First-principles data

| Formula | Space group | Case | Method | Remark | Result | experiment |
|---|---|---|---|---|---|---|
| ZnIn2SnSb4 | I-42m | - | DFT (LDA) | - | V/N 32 Å³/atom | - |
| TlVF6 | R-3m | - | rVV10 | - | lowest zone-center optical phonon frequency (negative if imaginary) -41.92 1/cm | - |
| InAl2PAs2 | Imm2 | at a pressure of 1 GPa | hybrid DFT (HSE06) | - | calculated direct band gap 2.497 eV | - |
| Sr2Sc3InO8 | Cm | - | DFT-PBEsol | - | ⟨ε∞⟩ 4.606; direction-averaged n(0) 2.146 | - |
| FeAg2Cu | P4/mmm | - | DFT-PBEsol | - | bulk modulus 141 GPa | - |
| ordered Cd0.5Hg0.5Se0.25Te0.75 | P3m1 | - | SCAN0 | - | calculated band-gap energy 1.0 eV | - |
| ordered In2Se2.5S0.5 | Pm | - | DFT (r2SCAN) | - | me* 0.15 m0 | - |
| Ta2MoN3 | R32 | - | DFT-PBEsol | - | longitudinal acoustic velocity (polycrystalline average) 7.018 km/s; polycrystalline transverse sound velocity 4.040 km/s; θD from the mean sound velocity 612.1 K | - |
| NaLiCdI4 | P2/m | - | r2SCAN+D3(BJ)-ATM | - | max. Γ phonon freq. (computed cell) 228.2 1/cm | - |
| rock-salt PbSe | - | (110) plane strained biaxially by -2.4% | PET-OMAD-S (machine-learned potential) | - | energy relative to the unstrained structure 8.895 meV atom⁻¹; mean in-plane stress σ∥ (positive = tensile) -2.178 GPa | - |
| Ta2NbWC2 | P3m1 | - | MACE-MPA-0 (machine-learned potential) | without LO-TO splitting | ω_max(Γ) 564 1/cm | - |
| CsBi2F7 | Cmmm | +1.5% uniaxial strain along [001] | PET-MAD-S 1.6 (machine-learned potential) | - | energy relative to the unstrained structure 1.711 meV atom⁻¹; uniaxial stress (+ tensile, − compressive) 1.903 GPa | - |
| TaV3Zn2C2 | P3m1 | - | r2SCAN+SOC | - | V/N 12 Å³/atom | - |
| CoAu3 | R-3m | - | DFT (r2SCAN) | - | lowest zone-center optical phonon frequency (negative if imaginary) 30.17 1/cm | - |
| MgIn2Se4 | P-42m | - | PET-OMAD-S (machine-learned potential) | - | shear modulus (VRH average) 15.87 GPa; Young's modulus (Voigt–Reuss–Hill average) 40.85 GPa; single-crystal elastic constant C11 47.52 GPa; single-crystal elastic constant C12 30.91 GPa; single-crystal elastic constant C13 23.56 GPa; single-crystal elastic constant C33 39.68 GPa | - |
| KLiTlSb | R3m | - | AM05 | doubtful: the gap is so narrow that the bands may be inverted | me* 0.27 m0 | - |
| CuNiCo4 | F-43m | - | MACE-MPA-0 (machine-learned potential) | - | shear modulus (VRH average) 73.97 GPa; Young's modulus (Voigt–Reuss–Hill average) 197.6 GPa; single-crystal elastic constant C11 275.3 GPa; single-crystal elastic constant C12 163.3 GPa; single-crystal elastic constant C44 89.09 GPa; Voigt-Reuss-Hill Poisson ratio ν_VRH 0.336 | - |
| Ca2NH | P-3m1 | - | LAK | - | V/N 17 Å³/atom | Ca2NH (Fd-3m): volume 16.28 Å³/atom (293 K, diffraction) |
| PtS | P42/mmc | +1% uniaxial strain along [100] | DFT-PBEsol | - | lowest zone-center optical phonon frequency (negative if imaginary) 107.2 1/cm; Tr(κL)/3 at room temperature 63.38 W m-1 K-1; basal-plane (⊥ c) lattice thermal conductivity at room temperature 63.88 W m-1 K-1; c-axis lattice thermal conductivity at room temperature 62.38 W m-1 K-1; directionally averaged lattice thermal conductivity at room temperature without isotope scattering 65.96 W m-1 K-1 | - |
| chalcopyrite MgGeP2 | - | +1.6% axial strain in the [001] direction | DFT-PBEsol | - | calculated direct band gap 1.404 eV | unstrained MgGeP2 (sphalerite, F-43m): band gap 2.0 eV |
| FrCsTiCl6 | F-43m | - | PET-MAD-S 1.6+D3(BJ) (machine-learned potential) | - | polycrystalline transverse sound velocity 1.558 km/s; θD from the mean sound velocity 167.9 K | - |
| ordered Cs0.5Rb0.5LaO2 | P-6m2 | - | MACE-MPA-0 (machine-learned potential) | - | V/N 21 Å³/atom | - |
| YNi2Cu4 | I4/mmm | lattice parameters set to YNi2Zn4 values | DFT (r2SCAN) | - | ρ(300 K) 17 micro-ohm cm | - |
| MnPb2 | I4/mcm | applied [110]–[001] shear of +1.5% | MS1 | - | net magnetization 0.0 μB/atom | - |
| A15 V3Ge | Pm-3n | - | TM | - | V/N 13 Å³/atom | volume 13.48 Å³/atom (diffraction) |
| YHfIr2 | P4/mmm | - | DFT-PBEsol | - | ΔEf -0.8 eV/atom | - |
| AlZr2Au3 | P4/mmm | lattice parameters set to MgZr2Au3 values | DFT (r2SCAN) | - | average DOS within approximately ±0.2 eV of the Fermi level 0.730 states/eV per atom; Drude plasma energy ħω_p averaged over directions 6.077 eV; intraband plasma frequency ωp (E ∥ ab) 6.661 eV; directionally averaged resistivity–mean free path product 8.678 10⁻¹⁶ Ω m²; basal-plane resistivity scaling figure of merit (ρ0λ) 7.055 10⁻¹⁶ Ω m²; ρ0λ along c 16.07 10⁻¹⁶ Ω m² | - |
| MgCd2S3 | P-3m1 | - | LAK | - | calculated band-gap energy 1.8 eV | - |
| Mn9Co2Pt | P-3m1 | - | DFT (LDA) | doubtful: it includes the strain energy of another functional's geometry | enthalpy of mixing ΔH_mix from the Pm-3m end members Mn3Co and Mn3Pt 14.87 meV atom⁻¹ | - |
| LaCuOS | P4/nmm | at 5 GPa | DFT-PBEsol | - | V/N 15 Å³/atom | LaCuOS (P4/nmm) at ambient pressure: volume 17.00 Å³/atom (diffraction) |
| 2H-BaNiO3 | P6_3/mmc | - | PBEsol+DMFT | - | highest long-lived on-site d-electron moment in the paramagnetic (PM) phase 0.000 Bohr magnetons; max. d-shell μ_inst 1.176 Bohr magnetons | - |
| HfSn2GeO8 | Cmm2 | - | LMBJ | - | directionally averaged hole effective mass (harmonic mean) 1.984 m0 | - |